DFT results

Formula & Symmetry & Case & Theory & Remark & Calculated E$_{g}$ [eV] & measured \\
\hline
NbO$_{2}$ & P$\bar{1}$ & - & DFT-HSE06 & - & 0.0 & NbO2 (I41/a): band gap 0.88 eV \\
CoNiSi & Pnma & (001) slab, thickness t = 10.5 Å & DFT-HSE06 & - & 0.0 & - \\
La$_{2}$Rh$_{2}$Ga & Cmce & (110) slab, thickness t = 7.6 Å & r2SCAN+SOC & - & 0.0 & - \\
MoNi$_{5}$ & P$\bar{6}$2m & (10$\bar{1}$0) slab, thickness t = 3.8 Å & DFT (LDA) & - & 0.0 & - \\
Y2NiAs2 & P63/mmc & (11-20) surface, 4.0 Å film & HSE03 & - & 1.1 & - \\
VSn$_{2}$ & - & (0001) thin film, thickness ≈ 7 Å, Al substituted for the outermost Sn & DFT-PBEsol & doubtful & 0.0 & - \\
Zr$_{4}$CoPt & P4/mcc & (101) slab, thickness t = 8.3 Å & DFT-HSE06 & - & 0.0 & - \\
anatase HfO2 & I41/amd & (110) surface, 8.4 Å film & HSE06@PBE & - & 5.5 & HfO2 (phase not stated): band gap 6.0 eV (gate dielectric) \\
Ta$_{2}$WMo$_{6}$ & C2/m & (100) slab, thickness t = 12.2 Å & DFT-HSE06 & - & 0.0 & - \\
Al3InGe4O14 & R-3m & - & RS-DDH & - & 4.7 & - \\
Ag$_{6}$TeO$_{6}$ & R$\bar{3}$ & - & HSE03 & - & 1.0 & - \\
Al$_{5}$PSb$_{4}$ & I$\bar{4}$ & (100) slab, thickness t = 9.5 Å & DFT (LDA) & - & 0.2 & - \\
CsRbCdNiF$_{6}$ & F$\bar{4}$3m & - & B1WC & not the ground state & 4.6 & - \\
GeTe & P4/m & (100) slab, thickness t = 11.1 Å & DFT-PBEsol & - & 0.3 & bulk GeTe (amorphous): optical gap 0.5 eV (300 K, photon energy where absorption coefficient is 100 cm-1, optical absorption) \\
MgIr$_{4}$ & I4/m & (110) slab, thickness t = 17.2 Å & HSEsol & - & 0.0 & - \\
YScSb$_{2}$ & - & (001) thin film, film thickness ~8 Å, {110}-oriented with respect to the parent cubic axes, Bi in place of the outermost Sb & DFT-HSE06 & - & 0.0 & - \\
ScNi2Zn & P4/mmm & - & DFT-HSE06 & - & 0.0 & - \\
CaHfIr & P4/nmm & (100) slab, thickness t = 9.0 Å & r2SCAN+SOC & - & 0.0 & - \\
Cu$_{2}$SiS$_{2}$Se & Imm2 & (010) slab, thickness t = 22.0 Å & DFT-PBEsol & - & 0.3 & - \\
CaMgAu2 & P4/mmm & (110) surface, 12.1 Å film & DFT-PBEsol & - & 0.0 & - \\
AgSnCrSe$_{3}$ & Cmcm & (010) slab, thickness t = 21.5 Å & PBEsol+DMFT & - & 0.0 & - \\
MnPdTe$_{4}$ & C2/m & (010) slab, thickness t = 4.0 Å & DFT-r2SCAN & - & 0.2 & - \\
Cd$_{5}$S$_{3}$Te$_{2}$ & R3m & (11$\bar{2}$0) slab, thickness t = 4.3 Å & DFT-HSE06 & - & 2.9 & CdS0.6Te0.4 (alloy): optical gap 1.54 eV (film, direct allowed transition, Tauc plot) \\
Ruddlesden-Popper Sr2TiO4 & I4/mmm & (100) surface, 7.7 Å film & HISS & - & 4.3 & bulk Sr2TiO4 (I4/mmm): band gap 3.52 eV (powder, 295 K, diffuse reflectance) \\
MgInSnBi & P4mm & (110) slab, thickness t = 14.6 Å & DFT-HSE06 & - & 0.0 & - \\
Hf$_{2}$ZrN & Pnna & - & DFT-HSE06 & - & 0.0 & - \\
TlInTiF$_{6}$ & Cm & (010) slab, thickness t = 9.1 Å & HISS & - & 4.0 & - \\
Mg$_{3}$Au$_{2}$Zn & P4/mmm & - & DFT-r2SCAN & - & 0.0 & - \\
CdHgS$_{2}$ & R3m & (11$\bar{2}$0) slab, thickness t = 6.2 Å & DFT (LDA) & - & 1.5 & - \\
RbCuMnTe$_{2}$ & F222 & - & DFT-HSE06 & - & 1.8 & - \\
NaCuF$_{3}$ & Pnma & (001) slab, thickness t = 5.4 Å & DFT-PBEsol & - & 0.0 & - \\
FeRhPd & P4/nmm & - & DFT-HSE06 & - & 0.0 & - \\